Compound; Space group; Case; Functional; Atomic volume [Å³/atom]; measured
L11 PtCo; -; spins alternating (11-20) planes; PBE; 13.6; PtCo (P4/mmm): volume = 13.34 Å³/atom (diffraction)
NbTiNO₃; P2₁, #4; -; MACE-MPA-0 (machine-learned potential); 10.7; -
SnGeO4; P21/c; -0.75% biaxial strain in the (100) plane; rigid-ion Morse (force field); 10.5; -
Bi₃Sr₅; P6₃/mcm, #193; +1.5% uniaxial strain along [11-20]; PET-OMat-S (machine-learned potential); 39.7; -
GeSi₂N₄; R3m, #160; -1.2% uniaxial strain along [1-100]; CHGNet 0.3.0 (machine-learned potential); 9.0; -
SnPb; I-4m2, #119; -; PBE; 30.9; -
19H-silicon carbide; -; -; SevenNet-0 (machine-learned potential); 10.5; volume = 10.34 Å³/atom (diffraction)
AlGa₆P₂As₅; Cm, #8; -1% uniaxial strain along [100]; SevenNet-l3i5 (machine-learned potential); 22.7; -